First-principles data

Formula  Space group  Case  Theory  Remark  Result  measured
Ta3Au2  I4/mmm, tetragonal  (001) facet, 7.6 Å thick film  WC  -  workfunction 4.6 eV  -
Co3PdNi4  Pm  Rh substituting for Co (next to 6 Co, 5 Ni and 1 Pd), 1 in 12  GGA-PBEsol  -  density of electronic states g(E) within roughly 0.4 eV on either side of the Fermi level 1.228 states/eV per atom; spin polarisation in the vicinity of the Fermi level -65.84 %; total spin moment per cell 31.87 μ_B; highest spin magnetic moment among all atomic sites 1.817 μ_B  -
vysotskite (PdS)  -  N_S defect, 1 of 16 replaced  r²SCAN  doubtful  energy of substitution 3.6 eV  -
La4Pd2Ag5  P2/m, monoclinic  (001) facet, 8.9 Å thick film  GGA-PBEsol  -  surface energy γ 1.1 J/m²  -
Ag3AsO4  R3c  P substituting for O (1-fold site), 1 in 16  r²SCAN  -  calculated largest energy gap near the Fermi level 0.504 eV; calculated energy gap between occupied and unoccupied states 0.000 eV  undoped Ag3AsO4 (P-43n): band gap = 1.6 eV (powder)
V2IrTe6  C2/m, monoclinic  -  PBEsol+DMFT  -  largest persistent d-electron local moment in the paramagnet 1.795 μ_B; highest instantaneous on-site magnetic moment of the d electrons 2.437 μ_B; mass enhancement factor 3.643  -
CsKAcBiTe4  P2/m, monoclinic  -  GGA-PBEsol  -  enthalpy of formation -1.0 eV atom⁻¹  -
Sr2AgAuBi2  P-4m2  -  HSE  -  calculated band gap E_g 0.0 eV  -
YRuRhSn  F-43m, cubic  -  GGA-PBEsol  -  atomic volume 17 A^3/atom  -
HfTe2  R-3m, rhombohedral  nanosheet, 1 monolayer  rev-vdW-DF2  doubtful  workfunction 4.9 eV  -
Ni3Cu2Al3  P-1, triclinic  -  GGA-PBEsol  -  density of electronic states g(E) within roughly 0.4 eV on either side of the Fermi level 0.441 states/eV per atom; modulus of rigidity (Hill average) 64.54 GPa; Hill-averaged Young's modulus 171.3 GPa; ν_H 0.327; longitudinal wave speed c_L in a polycrystal 6.094 km/s; speed of sound (shear waves, polycrystal) 3.087 km/s  -
HgPH3  P2_1/m, monoclinic  nanosheet, 2 layers thick  HISS+SOC  -  calculated band gap E_g 2.5 eV  -
Mg4Ag5Zn  P4/mmm, tetragonal  -  PET-OMat-S (machine-learned potential)  without LO-TO splitting  highest phonon wavenumber at q = 0 (without LO–TO splitting) 232 1/cm  -
Y2InN  Cmcm  (001) surface, 4.8 Å film  r2SCAN+D3(BJ)  -  workfunction 2.9 eV  -
PdCu4  C2/m  -  mBEEF  -  calculated band gap E_g 0.0 eV  -
Cu2CoSiO5  C2/m, monoclinic  In_Co defect, 1 of 4 replaced  LDA+U  -  total spin moment per cell 16 μ_B; highest spin magnetic moment among all atomic sites 2.715 μ_B  -
CaMnCl4  P2/m, monoclinic  nanosheet, 2 layers thick  BEEF-vdW  -  E_vac − E_CBM 4.6 eV  -
Ni2AgCuIn8  P422, tetragonal  (110) facet, 9.3 Å thick film  HISS  doubtful: it includes the strain energy of another functional's geometry  surface energy γ 0.7 J/m²  -
Co2NiAl5  I4mm, tetragonal  (100) facet, 7.9 Å thick film  r²SCAN  -  average nearest-neighbor distance 2.432 angstrom; extent of the slab's atomic coordinates along the surface normal 6.408 angstrom; shortest interatomic contact 2.330 angstrom  -
Ba3Au2Ge4  -  (001)-oriented slab, slab thickness of about 9 Å, surface indexed in the ordered cell  rev-vdW-DF2  -  workfunction 3.5 eV  -
YNi2Ge  -  (10-10)-oriented slab, slab thickness of about 10 Å, surface indexed in the ordered cell  HSE  -  workfunction 3.3 eV  -
NaAuGe  Imm2, orthorhombic  -  MVS  -  density of electronic states g(E) within roughly 0.4 eV on either side of the Fermi level 0.262 states/eV per atom  -
Ca2ZnGa4Al3  P-4m2, tetragonal  V_Ga⁰ defect (site 3 of 3), 30-atom simulation cell  r²SCAN  -  average outward breathing displacement of the defect's nearest neighbours -0.169 angstrom; maximum host-atom displacement 0.300 angstrom  -
CdZnSeTe  R3m, rhombohedral  V_Se⁰ defect, 28-atom cell, chemical potentials of the pure elements  PET-OMAD-S (machine-learned potential)  -  formation enthalpy 2.6 eV  -
Hf3ZrS4Se4  P2/m, monoclinic  V_Hf⁰ defect (site 2 of 3), 24-atom cell, chemical potentials of the pure elements  r2SCAN+rVV10  doubtful: it includes the strain energy of another functional's geometry  formation enthalpy 7.3 eV  -
Sc2GaAlN4  I-4, tetragonal  V_Al⁰ defect, 32-atom simulation cell  HISS  -  calculated largest energy gap near the Fermi level 2.132 eV; calculated energy gap between occupied and unoccupied states 0.000 eV; total spin moment per cell 1 μ_B; highest spin magnetic moment among all atomic sites 0.188 μ_B  -
AgCuO2  P6_3/mmc, hexagonal  Zn_Cu defect, 1 of 8 replaced  r2SCAN+D3(BJ)-ATM  -  density of electronic states g(E) within roughly 0.4 eV on either side of the Fermi level 0.281 states/eV per atom; spin polarisation in the vicinity of the Fermi level 28.68 %; total spin moment per cell 13.86 μ_B; highest spin magnetic moment among all atomic sites 0.978 μ_B  -
Sc6IrCo5  Cmmm  (010) surface, 13.1 Å film  r²SCAN  -  workfunction 4.0 eV  -
ScFeAl5  P4/mmm  -  r²SCAN  -  lattice parameter a 4.118 angstrom; unit-cell edge length c 6.627 angstrom  -
Pd3NiSe8  C2/m, monoclinic  nanosheet, 2 layers thick  HSE06+D3(BJ)  -  density of electronic states g(E) within roughly 0.2 eV on either side of the Fermi level 0.324 states/eV per atom  -
Cs2NaFeH6  P-3m1  -  GGA-PBEsol  -  enthalpy of formation -0.2 eV atom⁻¹  -
SrAg2Al2  Cmme  Sn substituting for Al (4-fold site), 1 in 12  mBEEF  -  density of electronic states g(E) within roughly 0.4 eV on either side of the Fermi level 0.451 states/eV per atom  -